DFT results

Formula	Symmetry	Case	Method	Calculated energy gap [eV]	observed
ordered Al0.75In0.25N	Pm-3m	-	revPBE	1.95	-
zinc-blende AlAs	F-43m	(110) surface, 6.1 Å film	LDA	0.32	bulk AlAs (F-43m): band gap = 2.16 eV (298 K)
(001) O2Ti-II surface	Pbcn	12.2 Å slab	HSE06	3.94	O2Ti (Pbcn): band gap = 3.18 eV (powder, nanostructure, valence-loss EELS and UV-VIS diffuse reflectance)
(110) ordered In0.5Ga0.5P surface	Pmn2_1	3.6 Å slab	PBEsol	0.36	bulk In0.5Ga0.5P (alloy, F-43m): band gap = 1.85 eV (direct)
BiFe6Sn	P-6m2	-	r2SCAN	0.00	-
ordered Cs0.5K0.5Br	R-3m	-	WC	4.09	-
Bi3Ge2SbTe8	Pm	2D slab, 1L nanosheet	HSE06@PBE	1.34	-
(100) ordered Zr0.5Ti0.5Si surface	Pmn2_1	5.6 Å slab	AM05	0.00	-
As2S2Se	-	2D slab	PBE	1.97	-
(11-20) BiMg surface	P-6m2	7.3 Å slab	PBEsol	0.00	-
Bi4Sb2Te9	C2/m	-	PBE+D3	0.18	-
(100) GeHfO4 surface	Cmmm	6.6 Å slab	WC	1.54	-
ordered Ga0.5Al0.5N	P3m1	-	PBEsol0	4.86	-
GaIn2Se3	P1	-	LDA	0.34	-
AsSbSc2Se4Te2	Pm	-	LDA	0.34	-
ordered In0.5Ga0.5Te	P6_3mc	2D slab, 2 layers thick	HSE03	1.24	-
Cu	-	(001) slab, approx. thickness 14 Å, Co instead of the outermost Cu	PBEsol	0.00	-
tetragonal O3SrTi	I4/mcm	-	AM05	1.86	band gap = 3.26 eV (perovskite, single crystal, 3 K, optical absorption)
Hg2TeS	P-4m2	-	r2SCAN	0.00	-
Li3AuH4O4	Cm	sheet, 1 layer	PBE0@PBE	2.75	-
AlAs3Ga2	P3m1	-	HSE06	1.36	-
NbO7Y3	Cmcm	-	PBE	2.94	-
(11-20) Al2O3 surface	R-3	9.7 Å slab	HSE06@PBE	5.43	bulk Al2O3 (R-3c): band gap = 8.8 eV
(0001) Ag3AuS2 surface	R32	8.2 Å slab	HSE06@PBE	1.96	-